DFT results

As measured, FeNi (alloy, Fm-3m) has a saturation moment per atom of 1.64 μB (magnetic induction). Within mBEEF, FeNi [Pmma] is found to have a magnetic moment per atom of 1.76 μB per atom.

AlTe2 [P-1] was studied in rev-vdW-DF2, where its computed minimum direct band gap equals 0.331 eV.